Calculated properties

1. shandite Ni$_3$Sn$_2$S$_2$: PBEsol density ρ 7.168 g/cm3, average nearest-neighbor distance 2.315 angstrom, lattice parameter a 5.425 angstrom, c-axis length 13.02 angstrom, mean Ni-site bond distance (CN = 2) 2.163 angstrom; vs experiment: density 6.97 g/cm³ (rhombohedral, calculated from X-ray cell), a = 5.461, c = 13.188 Å
2. TaP in I41md: PBEsol (remark: without LO-TO splitting) highest Γ-point phonon frequency 410 1/cm; vs experiment: highest zone-centre phonon 411 cm⁻¹ (single crystal, Raman at room temperature)
3. KYS$_2$ in R$\bar{3}$m, no. 166, -0.75% biaxial strain in the (0001) plane: SevenNet-l3i5+D3(BJ) (machine-learned potential) E$_{strained}$ − E$_{unstrained}$ 0.829 meV atom⁻¹, mean biaxial stress (tension positive) -0.710 GPa
4. HfNb$_2$CN$_2$ in P$\bar{3}$m1, no. 164: PBE ΔE$_f$ -1.20 eV/atom